Computed values

Within TPSS, Pb2SnS2Te (P-3m1) (remark: doubtful: the gap is so narrow that the bands may be inverted) is found to have a me* of 0.11 m_0. C12H8Br2AuN4 (No. 2) (at p = 2.5 GPa) was studied in r²SCAN+D3(BJ) (remark: doubtful: the average over energy may be far from the value at the Fermi level itself, and can even change the other way), where its mean density of states in a window of roughly ±0.4 eV centred on EF equals 0.104 states/eV per atom. Within MACE-MPA-0 (machine-learned potential), Ti2Ni6B (No. 225) is found to have a heat of formation of -0.4 eV per atom. Within PET-OMat-S (machine-learned potential), YbLa2O4I (No. 123) ((001)-plane biaxial strain: +2%) is found to have an elastic strain energy of 8.769 meV/atom and a mean in-plane stress (negative in compression) of 3.467 GPa. Within DFT (r2SCAN), Cu2SrSnSe4 (I-42m) is found to have a heat of formation of -0.8 eV per atom. AgInSn (No. 12) (uniaxially strained by -2% along [001]) was studied in DFT-LDA, where its calculated band gap equals 0.0 eV. Within HISS, Ag2UF6 (No. 189) is found to have an average volume per atom of 14 A^3/atom. Within DFT (r2SCAN), CoNiV2Sb4 (No. 164) ((0001)-plane biaxial strain: +1.5%) is found to have a strain along the (0001) plane normal of -1.468 %. Ni4GeS4Se (No. 160) was studied in PET-OMat-S (machine-learned potential), where its average volume per atom equals 15 A^3/atom. TaCu (No. 221) was studied in DFT (r2SCAN), where its mean density of states in a window of roughly ±0.2 eV centred on EF equals 0.365 states/eV per atom and its average Fermi velocity equals 3.352 10⁵ m/s. Rb2TeBr2Cl2I2 (C2/m) (-3% uniaxial strain along [010]) was studied in DFT (r2SCAN), where its reciprocal of the direction-averaged inverse hole effective mass equals 1.153 m_0, its elastic strain energy equals 1.256 meV/atom and its σ_uniaxial (tensile > 0) equals -0.325 GPa. Within DFT (PBEsol), PtPdSb4 (P4/mmm) is found to have a calculated band gap of 0.0 eV. Ba2Pb4HfO8 (No. 139) (at p = 9 GPa) was studied in DFT (r2SCAN), where its average volume per atom equals 17 A^3/atom. Lu2Cu2SrPbSe6 (No. 38) was studied in HISS, where its calculated band gap equals 2.5 eV. Within hybrid DFT (HSE06), Li5NBr2 (No. 71) is found to have an average volume per atom of 17 A^3/atom. Li3TaO4 (No. 217) was studied in hybrid DFT (HSE06), where its calculated minimum direct energy gap equals 6.077 eV and its median photon energy hν for optical transitions equals 11.21 eV. As measured, Li3TaO4 (alloy, Fm-3m) has a smallest direct gap of 4.95 eV (diffuse reflectance). Pb2HfNbO6 (I4mm) was studied in SevenNet-0 (machine-learned potential), where its heat of formation equals -2.3 eV per atom. Si5C (P2/m) was studied in PET-OMAD-S (machine-learned potential), where its average volume per atom equals 16 A^3/atom. Tl4CdHgSi2Se8 (No. 111) was studied in DFT (r2SCAN), where its heat of formation equals -0.5 eV per atom. Tl2VSCl5 (No. 107) ((001)-plane biaxial strain: +1%) was studied in HSE12, where its calculated minimum direct energy gap equals 2.525 eV. Within DFT (r2SCAN), WSi (No. 198) is found to have an average volume per atom of 14 A^3/atom. Within GW (G0W0 from PBE), YAuO2 (No. 194) is found to have a calculated minimum direct energy gap of 3.696 eV. Ag2HgSnSTe3 (No. 9) was studied in hybrid DFT (HSE06), where its calculated band gap equals 0.3 eV. SeO2Cl2 (No. 43) (at p = 2 GPa) was studied in r²SCAN+D3(BJ), where its lattice parameter along the a axis equals 9.760 Å, its b-axis lattice constant equals 13.52 Å, its unit-cell parameter c equals 6.011 Å, its mass density equals 3.046 g/cm3, its mean nearest-neighbour (NN) spacing equals 1.818 Å and its minimum first-shell distance around Se equals 1.604 Å. Mn3NP (Cmcm) was studied in DFT (r2SCAN) (remark: doubtful), where its average volume per atom equals 11 A^3/atom. Within SevenNet-0+D3(BJ) (machine-learned potential), β-oxygen (O) (remark: doubtful: it relaxed to a cell whose proportions differ from the given one's by over 8%) is found to have an average volume per atom of 19 A^3/atom. Within r²SCAN+D3(BJ), LuOI (No. 129) is found to have a c33 of 32.24 GPa, a c44 of 11.25 GPa and a VRH Poisson's ratio of 0.226. Sr2CaMgCl8 (Cmmm) (-1% biaxial strain in the (100) plane) was studied in MACE-MPA-0 (machine-learned potential), where its average volume per atom equals 29 A^3/atom. cubic Laves phase LaIr2 was studied in mBEEF, where its mean density of states in a window of roughly ±0.2 eV centred on EF equals 0.565 states/eV per atom. Ca3Sc2HfO9 (P-3m1) was studied in MACE-MPA-0 (machine-learned potential) (remark: without LO-TO splitting), where its highest phonon wavenumber at q = 0 (without LO–TO splitting) equals 770 cm^-1. Pb2Cd2SnS5 (No. 107) ((110)-plane biaxial strain: +0.5%) was studied in DFT (PBEsol), where its calculated band gap equals 0.0 eV. TiIr2Al (No. 225) was studied in PBEsol+DMFT, where its maximum long-time d-shell magnetic moment in the paramagnetic phase equals 0.155 Bohr magnetons, its instantaneous d-shell moment (maximum over sites) equals 1.522 Bohr magnetons and its ratio of the quasiparticle effective mass to the band mass equals 1.051.